DFT-r2SCAN run on TaNbW2C2 (Pm) finished: mean atomic volume = 13.1 Å3/atom
DFT-HSE06 run on SnPb₄SeTe₄ (C2/m), [001] axis strained uniaxially by -1% finished: lattice constant a = 15.05 Å, b-axis length = 4.550 Å, c-axis lattice parameter = 11.00 Å, density = 7.762 g/cc, mean nearest-neighbor separation = 3.142 Å, shortest Sn–neighbor distance in the first coordination shell = 3.165 Å
DFT-PBEsol run on HfCuP (P6̄m2) finished: compression modulus = 177 GPa
HSEsol run on Cs₂SrRuO₆ (Fm3̄m) finished: computed minimum direct band gap = 1.484 eV
DFT-r2SCAN run on Rb₃CuI₂ (Immm), +0.5% biaxial strain parallel to (001) finished: mean atomic volume = 49.1 Å3/atom
optB88-vdW run on ordered Bi₂S₀.₅Se₂.₅ (C2/m) finished: computed E_gap = 0.17 eV
DFT-PBEsol run on Ca2LaTaO6 (R-3) finished: me* = 0.76 mₑ
r2SCAN+D3(BJ) run on LaYGaZn (F4̄3m) finished: mean atomic volume = 24.3 Å3/atom
GW (G0W0@r2SCAN) run on SnPtSe₄ (Imma) finished: computed minimum direct band gap = 1.083 eV
DFT-r2SCAN run on magnesium orthovanadate (Mg₃V₂O₈) (Cmce), [001] axis strained uniaxially by +3.6% finished: lattice constant a = 5.979 Å, b-axis length = 11.34 Å, c-axis lattice parameter = 8.582 Å, density = 3.458 g/cc, mean nearest-neighbor separation = 1.795 Å, shortest Mg–neighbor distance in the first coordination shell = 2.016 Å [measured: Mg3V2O8 (Cmce): a = 6.062, b = 11.44, c = 8.315 Å (powder, 298 K, X-ray diffraction, on the paper's own axes); unstrained Mg3V2O8 (orthorhombic, Cmce): density = 3.473 g/cm³ (calculated from unit cell, X-ray)]
DFT-PBEsol run on BeMg₃SeTeS₂ (Cm), ε = +1.6% along [010], all other strain components zero finished: lowest zone-center optical phonon frequency (negative if imaginary) = 59.36 cm^-1, ⟨ε∞⟩ = 5.101, directionally averaged long-wavelength refractive index = 2.259
r2SCAN+rVV10 run on Ba₆SrCa₂Zn₃ (Cmm2), -1.5% biaxial strain parallel to (001) finished: near-Fermi-level density of states (DOS, window half-width ≈ 0.4 eV) = 1.096 states/eV per atom, strain energy = 1.701 meV atom⁻¹, mean in-plane stress σ∥ (positive = tensile) = -0.498 GPa
MACE-MPA-0 (machine-learned potential) run on ordered AlP₀.₄As₀.₆ (I4̄m2) finished: mean atomic volume = 22.3 Å3/atom
OFR2 run on Ti₂InN (R3m) finished: near-Fermi-level density of states (DOS, window half-width ≈ 0.2 eV) = 0.560 states/eV per atom, mean Fermi speed = 2.766 10⁵ m/s, structural energy difference relative to the P63/mmc form = 24.59 meV atom⁻¹
evGW0@r2SCAN run on ZnHOF (R3m), R3m starting geometry finished: computed minimum direct band gap = 6.610 eV
DFT-HSE06 run on Nb₄Rh₄BiSb₃ (P4̄3m) finished: near-Fermi-level density of states (DOS, window half-width ≈ 0.4 eV) = 0.465 states/eV per atom, spin polarisation in the vicinity of the Fermi level = 73.13 %, maximum local spin moment = 1.077 μ_B, NbRhSb–NbRhBi mixing energy (F4̄3m endmembers as reference) = -18.61 meV atom⁻¹
DFT-PBEsol run on Ge5Si3 (Pm) finished: lowest zone-center optical phonon frequency (negative if imaginary) = 54.65 cm^-1
DFT-r2SCAN run on ZrNiSi₂ (P4mm) finished: phonon contribution to the basal-plane electrical resistivity at 300 K = 21.46 μΩ·cm, phonon contribution to the c-axis resistivity at 300 K = 36.25 μΩ·cm, EPC constant λ = 0.565, electronic mean free path at T = 300 K = 6.800 nm
DFT-HSE06 run on YAuOS (Cmme) finished: density = 7.845 g/cc, mean nearest-neighbor separation = 2.320 Å, lattice constant a = 5.574 Å, b-axis length = 5.603 Å, c-axis lattice parameter = 9.053 Å, mean bond length between the Y site and its 4 nearest neighbours = 2.249 Å
PET-OMAD-S (machine-learned potential) run on YNiSiN (P4/nmm) finished: isotropic shear modulus μ (Hill approximation) = 72.95 GPa, VRH Young's modulus = 189.3 GPa, c11 = 207.3 GPa, c12 = 110.2 GPa, c13 = 125.7 GPa, c33 = 290.5 GPa
DFT-HSE06 run on Na₂TiCrS₄ (P2/m) (remark: without LO-TO splitting) finished: highest-frequency Γ mode without LO–TO splitting = 349 cm^-1
DFT-r2SCAN run on ordered AlP₀.₆₂₅Sb₀.₃₇₅ (Pm), +2.25% biaxial strain parallel to (010) finished: strain energy = 11.38 meV atom⁻¹, mean in-plane stress σ∥ (positive = tensile) = 3.380 GPa
DFT-PBEsol run on LaNi₂P₂ (I4/mmm), P = 6 GPa finished: lowest zone-center optical phonon frequency (negative if imaginary) = 111.1 cm^-1
TM run on Au₃Cu (I4/mmm) finished: near-Fermi-level density of states (DOS, window half-width ≈ 0.2 eV) = 0.277 states/eV per atom, mean Fermi speed = 11.32 10⁵ m/s